DFT results

Task: estimate the PBEsol result for MgGa2SnN4 (No. 121).
Answer: bulk modulus 156 GPa

Task: estimate the PBEsol result for MgSnN2 (No. 160).
Answer: formation energy -0.3 eV per atom

Task: estimate the HSE06 result for RbHgInF6 (No. 149).
Answer: volume 20 Å³ per atom

Q: What does GFN1-xTB (tight binding) give for zinc-blende CuI?
A: The volume is 30 Å³ per atom.
Measurements on it find a volume of 27.74 Å³/atom (diffraction).

Q: What does r2SCAN+D4 give for ordered Sr0.5Ca0.5N2 (No. 5)?
A: The density of states within about 0.4 eV of the Fermi level is 0.450 states/eV per atom.

Q: What does r2SCAN give for AgCuGa2 (No. 25)?
A: The density of states within about 0.2 eV of the Fermi level is 0.248 states/eV per atom, the mean Fermi velocity is 9.213 10⁵ m/s, the Drude plasma energy (mean over directions) is 7.086 eV and the resistivity times mean free path, ρλ (mean over directions) is 10.99 10⁻¹⁶ Ω m².

Task: estimate the HSE06 result for Ru5PdSi4 (P4/mmm).
Answer: density of states within about 0.2 eV of the Fermi level 0.407 states/eV per atom

Q: What does optB86b-vdW give for VNi (No. 123)?
A: The bulk modulus is 216 GPa.

Q: What does r2SCAN-L give for BaCaAlAu2 (No. 119)?
A: The computed band gap is 0.0 eV.

Task: estimate the PET-OMat-S (machine-learned potential) result for Zr2TiAu (P4/mmm) (-1.6% biaxial strain in the (100) plane).
Answer: volume 20 Å³ per atom

Task: estimate the LDA result for In3Al2AsSb4 (R3m) (at 2 GPa) (remark: without LO-TO splitting).
Answer: highest zone-center phonon 365 cm⁻¹

Task: estimate the r2SCAN+D3(BJ) result for ZrSSe (No. 186).
Answer: density 4.583 g/cm³, mean distance to the nearest neighbour 2.604 Å, lattice constant a 3.729 Å, lattice constant c 12.17 Å and mean distance from the Zr site to its 6 nearest neighbours 2.626 Å

Task: estimate the HSE06 result for LaYSeTe (No. 160).
Answer: volume 29 Å³ per atom

Task: estimate the LDA result for rock-salt ScSe (No. 225) (+2% biaxial strain in the (001) plane).
Answer: computed band gap 0.0 eV

Task: estimate the r2SCAN+D3(BJ) result for Ba2CdH6 (No. 225) (on the lattice of Ba2MgH6).
Answer: lowest optical phonon at the zone centre (negative if imaginary) 102.8 cm⁻¹, mean electronic relative permittivity 5.184, long-wavelength refractive index (mean over directions) 2.277 and birefringence (extraordinary less ordinary index) 0.000

Task: estimate the r2SCAN+SOC result for Pd7Hg (No. 225).
Answer: density of states within about 0.2 eV of the Fermi level 1.405 states/eV per atom